Simulation summary

According to DFT (PBE), rhombohedral BTO has a mean atomic volume of 13.5 Å3/atom. In experiments on BaTiO3 (R3m), the volume is 12.84 Å³/atom (diffraction).
According to PET-MAD-S 1.6 (machine-learned potential), HfCd [P4/nmm] has a mean atomic volume of 21.2 Å3/atom.
According to DFT (PBEsol), FeB-type titanium monosilicide [Pnma] has a mean atomic volume of 14.5 Å3/atom.
According to rev-vdW-DF2, orthorhombic lead(II) iodide [Cmce] has a mean atomic volume of 43.3 Å3/atom. When PbI2 (R-3m) is measured, the volume is 41.84 Å³/atom (diffraction).